Computed values

Crystal & Space group & Case & Functional & Remark & Result & observed \\
\hline
ZnSb2O4 & P42/mbc & neutral Zn vacancy, Zn-rich & r²SCAN & ends as Sb on Zn's site beside a vacancy of Sb & change in total magnetic moment 0.0 μB & - \\
InPtLa & Pnma & - & r²SCAN & - & electric field gradient V$_{zz}$ at Pt 32.7 ×10²¹ V/m²; Pt quadrupolar asymmetry parameter η$_{Q}$ 0.09 & - \\
Y$_{4}$BaSi$_{5}$O$_{17}$ & P2$_{1}$/m & yttrium on the barium site & r2SCAN with HSE06 band edges & - & trap level E$_{t}$ − E$_{v}$ (0/-1) 6.23 eV; trap depth E$_{c}$ − E$_{t}$ (0/-1) 0.41 eV & - \\
HgPdSm & P-62m & - & r²SCAN & - & electric field gradient V$_{zz}$ at Hg 6.05 ×10²¹ V/m²; Hg quadrupolar asymmetry parameter η$_{Q}$ 0.59; absolute value of eQV_zz/h at the mercury nucleus 56.6 MHz; highest NQR transition frequency for Hg 29.9 MHz & - \\
Sr$_{3}$Ge$_{2}$N$_{2}$ & P2$_{1}$/m & free carriers (electrons) & HSE06+SOC & - & maximum PF/τ at 300 K 0.11 ×10¹⁰ W/(m K² s); maximum PF/τ at 600 K 0.42 ×10¹⁰ W/(m K² s) & - \\
RuIrBi6 & C2/m & - & r2SCAN+rVV10 & - & electric field gradient V$_{zz}$ at Ir 2.56 ×10²¹ V/m²; Ir quadrupolar asymmetry parameter η$_{Q}$ 0.05 & - \\
I-42d AgInS2(101) on I-42d CdGeAs2(101), fit 2 & - & - & r2SCAN+rVV10 with dielectric-dependent hybrid r2SCAN band edges & this method missed its lab check & valence band offset E$_{v}$(AgInS$_{2}$) − E$_{v}$(CdGeAs$_{2}$) -0.66 eV; conduction band offset E$_{c}$(AgInS$_{2}$) − E$_{c}$(CdGeAs$_{2}$) 0.64 eV & - \\
HgCu$_{2}$SiSe$_{2}$S$_{2}$ & C2 & - & GW (G0W0@r2SCAN) & - & calculated electronic band gap 1.13 eV & - \\
Ga$_{2}$IrSc$_{2}$ & P4/mbm & - & r²SCAN & - & absolute value of eQV_zz/h at the iridium nucleus 764 MHz; highest NQR transition frequency for Ir 382 MHz & - \\
K6Na3GaSb4 & P63/mmc & Mn on Ga's site, in the growth that favours it most & r2SCAN+rVV10 with HSE06 band edges & - & formation energy ΔE$_{f}$ with the Fermi level at the center of the bandgap 0.43 eV & - \\
Rb2TlNp2O7 & C2 & - & r²SCAN & - & net spin moment 0.00 μB/atom & - \\
Bi$_{2}$Ba$_{2}$O$_{5}$ & P2$_{1}$/c & substitutional nickel impurity at the bismuth site, at the chemical potential limit most favorable to the defect & r2SCAN with HSE06 band edges & - & defect formation energy ΔH$_{D}$,q (q = +3, E$_{F}$ = E$_{V}$) -0.15 eV; defect formation energy ΔH$_{D}$,q (q = +2, E$_{F}$ = E$_{V}$) 0.68 eV; defect formation energy ΔH$_{D}$,q (q = +1, E$_{F}$ = E$_{V}$) 0.68 eV & - \\
CeK$_{3}$Sb$_{2}$Te$_{6}$ & C2/m & - & r2SCAN+rVV10 & - & occupied Sb 5s band centre relative to the VBM -8.86 eV; antimony 5p occupation number per atom 2.6; tellurium 5s occupation number per atom 1.8; occupied Te 5s band centre relative to the VBM -10.84 eV; tellurium 5p occupation number per atom 4.7; occupied Te 5p band centre relative to the VBM -2.23 eV & - \\
YAgCr2O8 & I-4m2 & - & r²SCAN & - & Ag RMS displacement per axis at 298 K 0.108 Å; Y RMS displacement per axis at 298 K 0.081 Å; Cr RMS displacement per axis at 298 K 0.085 Å; O RMS displacement per axis at 298 K 0.122 Å & - \\
Sr$_{8}$AsN$_{4}$ & F-43m & - & r2SCAN+rVV10 & - & volume per atom 27.7 Å3/atom & - \\
IOF$_{3}$ & P2$_{1}$2$_{1}$2$_{1}$ & - & r2SCAN+rVV10 & - & I RMS displacement per axis at 0 K 0.038 Å; O RMS displacement per axis at 0 K 0.066 Å; F RMS displacement per axis at 0 K 0.075 Å & - \\
GaVCo$_{2}$ & Fm-3m & - & AM05 & - & net spin moment 0.00 μB/atom & saturation moment per atom = 0.48 μB \\
Ir$_{2}$VTa & P4/mmm & - & r²SCAN & - & electric field gradient V$_{zz}$ at Ir 4.08 ×10²¹ V/m²; Ir quadrupolar asymmetry parameter η$_{Q}$ 0.01; absolute value of eQV_zz/h at the iridium nucleus 80.5 MHz; highest NQR transition frequency for Ir 40.3 MHz & - \\
Ni$_{15}$Fe$_{4}$Mo & P4/mmm & - & r2SCAN+SOC & - & Mo orbital magnetic moment (spin quantization axis along a) 0.000 μB & - \\
Sb(0001) on top of K-terminated KMgF$_{3}$(001) & - & - & r2SCAN+rVV10 & - & interfacial distance 3.44 Å & - \\
Sr2ZnAl & R3m & - & r2SCAN+rVV10 & - & electric field gradient V$_{zz}$ at Zn 7.30 ×10²¹ V/m²; Zn quadrupolar asymmetry parameter η$_{Q}$ 0.00; absolute value of eQV_zz/h at the zinc nucleus 21.5 MHz; highest NQR transition frequency for Zn 6.46 MHz; electric field gradient V$_{zz}$ at Al 1.84 ×10²¹ V/m²; Al quadrupolar asymmetry parameter η$_{Q}$ 0.00 & - \\
IrRh$_{4}$Sr$_{2}$Sb$_{3}$ & P-4m2 & Ir-193 Moessbauer spectrometry & r²SCAN & - & electric quadrupole splitting at the iridium nucleus 1.23 mm/s; electric field gradient V$_{zz}$ at Ir 7.99 ×10²¹ V/m²; Ir quadrupolar asymmetry parameter η$_{Q}$ 0.00 & - \\
IrYP & P6$_{3}$/mmc & - & r²SCAN & - & luminous transmittance T$_{lum}$ for a 10 nm thin film 42 % & - \\
Cr(110) on LiTaO3(11−20) (lithium niobate structure) & - & - & r2SCAN+rVV10 with HSE06 band edges & - & electron injection barrier 0.81 eV & - \\
VCsSeS$_{2}$ & P-1 & - & HSE06 & - & calculated minimum direct band gap 1.75 eV & - \\
MgHf2O5 & Cmcm & interstitial O, in the growth that favours it most & r2SCAN with HSE06 band edges & - & defect formation energy ΔH$_{D}$,q (q = +2, E$_{F}$ = E$_{V}$) 0.36 eV; defect formation energy ΔH$_{D}$,q (q = +1, E$_{F}$ = E$_{V}$) 0.81 eV & - \\
MoCr2Pd9 & P4/mmm & - & r2SCAN+SOC & - & magnetocrystalline anisotropy constant -0.094 MJ/m³; MCA energy -0.052 meV per magnetic atom & - \\
Ga$_{2}$PtIrSr & P4/nmm & - & r²SCAN & - & electric field gradient V$_{zz}$ at Ir 25.3 ×10²¹ V/m²; Ir quadrupolar asymmetry parameter η$_{Q}$ 0.00 & - \\
Zn$_{4}$AuCu$_{4}$ & I4/mmm & - & r²SCAN & - & electric field gradient V$_{zz}$ at Au -3.28 ×10²¹ V/m²; Au quadrupolar asymmetry parameter η$_{Q}$ 0.00 & - \\
Ag$_{3}$PF$_{8}$ & C222 & - & r2SCAN+SOC & The holes are so heavy that they may hop rather than move in bands, which the calculation assumes & number density of carriers of each sign without doping at 900 K 5.4e+15 cm⁻³ & - \\
AuCs$_{4}$SF & I4mm & Au-197 Moessbauer spectrometry & r2SCAN+rVV10 & - & electric quadrupole splitting at the gold nucleus 0.01 mm/s; electric field gradient V$_{zz}$ at Au 0.052 ×10²¹ V/m²; Au quadrupolar asymmetry parameter η$_{Q}$ 0.00 & - \\
SnMgP$_{14}$ & Pnma & - & r²SCAN & - & energy above the convex hull 6 meV/atom & - \\